First-principles data

Cu2 O6 W1 (P1̄); DFT (r2SCAN); atomic volume: 12.0 A^3/atom
Ge5 O1 Se4 (P3̄); DFT (r2SCAN); atomic volume: 23.6 A^3/atom
Bi2 In4 Mn3 Te8 Zn2 (Pmm2); r2SCAN+rVV10; atomic volume: 33.2 A^3/atom
Ni1 Pb3 Pr5 (P6₃/mcm); DFT (r2SCAN); atomic volume: 30.7 A^3/atom
Cl2 F1 Ga1 (P1̄); r2SCAN+rVV10; atomic volume: 20.6 A^3/atom
antiperovskite MgNi₃C; DFT (r2SCAN); atomic volume: 10.8 A^3/atom
Cr1 Rb2 Te2 (Cmce); r2SCAN+rVV10; atomic volume: 35.2 A^3/atom
Cr3 Ga5 Sr1 (Pnma); DFT (r2SCAN); atomic volume: 18.4 A^3/atom
Cu8In6RhSnO16 (P1); DFT (r2SCAN); atomic volume: 13.5 A^3/atom
Bi1 Se6 Si2 (P2₁/c); r2SCAN+rVV10; atomic volume: 28.7 A^3/atom
Mn2 O7 W1 (Immm); r2SCAN+U+rVV10; atomic volume: 11.0 A^3/atom
Au1 Cr1 Mg2 (P2₁/m); DFT (r2SCAN); atomic volume: 17.9 A^3/atom
Co3 Fe4 Ni1 (Im3̄m); DFT (PBEsol); atomic volume: 11.0 A^3/atom
Cu1 Mn1 P2 Zn1 (Pmmn); r2SCAN+rVV10; atomic volume: 16.4 A^3/atom
Co1 Si2 Tc1 (P2₁), ISPIN = 1; DFT (r2SCAN); atomic volume: 12.1 A^3/atom
Cu1 Lu3 O5 (P6̄m2); DFT (r2SCAN); atomic volume: 14.5 A^3/atom
Hf1 Mo1 Se6 Ta1 (C2); r2SCAN+rVV10; atomic volume: 23.2 A^3/atom
Au1 Sb5 Ti3 (P4/mmm); r2SCAN+rVV10; atomic volume: 22.3 A^3/atom
BaCrMoTe4 (Pnma); DFT (r2SCAN); atomic volume: 29.6 A^3/atom
Bi5 Sc1 Sn3 (P3m1); r2SCAN+rVV10; atomic volume: 33.3 A^3/atom
Cr2 Si1 (P3̄m1); DFT (r2SCAN); atomic volume: 12.0 A^3/atom
Pt2 Ta1 (I4/mmm); DFT (r2SCAN); atomic volume: 16.1 A^3/atom [experiment: Pt2 Ta1 (Cmcm): volume = 15.90 Å³/atom (diffraction)]
B3 Bi1 Sc4 (Cmmm); DFT (r2SCAN); atomic volume: 17.8 A^3/atom
Ba2 Ca1 Se1 (P4/nmm); DFT (r2SCAN); atomic volume: 45.3 A^3/atom
Y3WN5 (P21/m); DFT (r2SCAN); atomic volume: 15.0 A^3/atom
Ni2 Rh3 Th1 (P6/mmm); DFT (r2SCAN); atomic volume: 15.7 A^3/atom
Ca1 La2 Se6 Zr1 (P3̄1m); DFT (r2SCAN); atomic volume: 33.2 A^3/atom
C3 Cr1 Nb2 (I4/mmm); DFT (r2SCAN); atomic volume: 10.7 A^3/atom
Cu1 Hf2 O5 (Pnma); DFT (r2SCAN); atomic volume: 12.4 A^3/atom
Sn4Si (P3); DFT (r2SCAN); atomic volume: 31.9 A^3/atom
AgAlGe2As4 (I-4); DFT (r2SCAN); atomic volume: 23.5 A^3/atom
Au3 Mn2 Sb3 (P1); r2SCAN+rVV10; atomic volume: 22.0 A^3/atom